DFT results

With PBEsol, we obtain for Ru2MnTa [P4/mmm, tetragonal] a magnetization M of 0.96 μB per atom.

With PET-OMat-S (machine-learned potential), we obtain for InMnGaF6 [P312] (+3% biaxial strain in the (0001) plane) (remark: without LO-TO splitting) a top zone-centre optical mode of 459 cm⁻¹.

With LDA, we obtain for nickel monogermanide (NiGe) [P213, cubic] a cell volume per atom of 12.3 A^3/atom. Experiment gives NiGe (Pnma) a volume of 13.40 Å³/atom (diffraction).

Calculations on PbSnSi2O8 [Cmm2, orthorhombic] with PBEsol (remark: without LO-TO splitting) yield a top zone-centre optical mode of 814 cm⁻¹.

With PET-OMAD-S (machine-learned potential), we obtain for Ru4As6BiP [Cm] a Hill shear modulus of 89.93 GPa, a Young's modulus E in the Hill approximation of 223.6 GPa, an ω_max(Γ) of the simulation cell of 341.3 cm⁻¹, an energy relative to the composition-weighted average of Ru2As3P and Ru2As3Bi in their Pm forms of 13.54 meV per atom, a Poisson's ratio ν_H in the Hill approximation of 0.243 and a longitudinal wave speed c_L in a polycrystal of 5.475 km s⁻¹.

With PBEsol, we obtain for GaAs2 [Pa-3, cubic] a cell volume per atom of 20.1 A^3/atom.

With r2SCAN, we obtain for Mg2Cd2SeTe3 [P3m1, trigonal] (+3% shear deformation between [1-100] and [11-20]) (remark: without LO-TO splitting) a top zone-centre optical mode of 274 cm⁻¹.

With r2SCAN+rVV10, we obtain for Y2Cl2I3Br [P1] (on the lattice of Sc2Cl2I3Br) a calculated smallest direct gap of 2.982 eV.

Calculations on Sn3ZrSe8 [R-3m, rhombohedral] with r2SCAN+D3(BJ) yield a unit-cell parameter a of 7.648 angstrom, a c-axis lattice parameter of 18.92 angstrom, a volumetric mass density of 5.610 g/cm³ and an average nearest-neighbor distance of 2.707 angstrom.

Calculations on Ti2GaN [R-3m] with AM05 yield a calculated electronic band gap of 0.00 eV.

With MS2, we obtain for wurtzite aluminium arsenide a cell volume per atom of 23.0 A^3/atom. Measurements on AlAs (F-43m) find a volume of 22.67 Å³/atom (diffraction).

With HSE06+D3(BJ), we obtain for SnTi2S2Se4 [P3m1, trigonal] a formation energy per atom of -1.05 eV atom⁻¹.

Calculations on Mn2ZrS6 [P-3m1, trigonal] with r2SCAN (remark: doubtful: it includes the strain energy of another functional's geometry) yield a formation energy per atom of -1.08 eV atom⁻¹.

Calculations on zincblende aluminium nitride (under an applied pressure of 3 GPa) with r2SCAN yield a cell volume per atom of 10.3 A^3/atom. When AlN (P63mc) at ambient pressure is measured, the volume is 10.43 Å³/atom (diffraction).

With TM, we obtain for SnGe [F-43m] (+4.5% biaxial strain in the (001) plane) (remark: doubtful: the differences between the cells may be largely numerical noise or rounding) an avg. in-plane stress (+ = tension) of 3.171 GPa.

Calculations on CuIrTi4 [P4/mmm, tetragonal] with optB88-vdW yield a calculated electronic band gap of 0.00 eV.

With r2SCAN+rVV10, we obtain for WO2Cl2 [Pmc21] a unit-cell parameter a of 7.979 angstrom, a unit-cell parameter b of 3.865 angstrom, a c-axis lattice parameter of 7.625 angstrom, a volumetric mass density of 4.050 g/cm³ and an average nearest-neighbor distance of 1.973 angstrom. Experiment gives WO2Cl2 (orthorhombic) a density of 4.67 g/cm³ (298 K).

With r2SCAN-L, we obtain for barium silicide (BaSi2) [P63/mmc, hexagonal] (using the SrSi2 cell parameters) a density of states N(E) averaged over approximately E_F ± 0.4 eV of 0.308 states/eV per atom.

Calculations on Ir2CaGe2 [I4/mmm, tetragonal] with MS-PBEl yield a density of states N(E) averaged over approximately E_F ± 0.2 eV of 0.269 states/eV per atom.

Calculations on NiRh2YB [P4/mmm, tetragonal] (+2% [100] uniaxial strain) with r2SCAN yield a c-axis lattice parameter of 3.954 angstrom, a volumetric mass density of 8.629 g/cm³, an average nearest-neighbor distance of 2.207 angstrom, a shortest Y–neighbor distance in the first coordination shell of 2.869 angstrom, a longest Y bond length in the first coordination shell of 2.977 angstrom and a mean ε_trans of -0.496 %.

Calculations on Ga2PAs [P3m1, trigonal] with HSE06 yield a calculated smallest direct gap of 1.698 eV. Measurements on GaP0.5As0.5 (alloy, F-43m) find a smallest direct gap of 2.04 eV (polycrystal, 1e+17 carriers per cm³, 300 K, electroreflectance).

Calculations on C3Si7 [Imm2, orthorhombic] with PBEsol yield a formation energy per atom of 0.46 eV atom⁻¹.

With r2SCAN, we obtain for Cd4Se2STe [Pm, monoclinic] an effective mass of electrons of 0.11 m_e.

Calculations on Zn4Mg2Se5Te [P3, trigonal] with PBEsol yield an elastic stiffness constant C33 of 95.29 GPa, an elastic stiffness constant C44 of 17.59 GPa, an ω_max(Γ) of the simulation cell of 288.3 cm⁻¹, a Poisson's ratio ν_H in the Hill approximation of 0.332, a longitudinal wave speed c_L in a polycrystal of 4.212 km s⁻¹ and a S-wave velocity of the polycrystalline material of 2.111 km s⁻¹.

Calculations on Ga2B4As3Sb3 [P3m1] with PET-MAD-S 1.6 (machine-learned potential) (remark: without LO-TO splitting) yield a top zone-centre optical mode of 647 cm⁻¹.

Calculations on CuNb [Cmcm, orthorhombic] with PBEsol yield a longitudinal wave speed c_L in a polycrystal of 5.208 km s⁻¹, a S-wave velocity of the polycrystalline material of 2.287 km s⁻¹ and a Debye temperature from elastic constants of 315.1 K.

Calculations on sphalerite-type cadmium(II) telluride (+2% [001] uniaxial strain) with PET-OMat-S (machine-learned potential) yield a strain-induced change in total energy of 1.057 meV per atom and a stress along the uniaxial loading direction (positive for tension) of 0.472 GPa.

Calculations on AlGa2YN4 [Pm, monoclinic] with PBEsol (remark: without LO-TO splitting) yield a top zone-centre optical mode of 773 cm⁻¹.

Calculations on TaZnN2 [P4/mmm, tetragonal] with rMS-RPBEl yield a density of states N(E) averaged over approximately E_F ± 0.2 eV of 0.201 states/eV per atom and an avg. Fermi velocity v_F of 8.297 10⁵ m/s.

With r2SCAN, we obtain for AgIrCaBaN [Imma, orthorhombic] (remark: without LO-TO splitting) a top zone-centre optical mode of 848 cm⁻¹.

Calculations on LiSc2NbO6 [R3] with HSE06 yield a calculated smallest direct gap of 5.519 eV.

With HSE06, we obtain for GaK4Br5 [I4, tetragonal] a formation energy per atom of -1.66 eV atom⁻¹.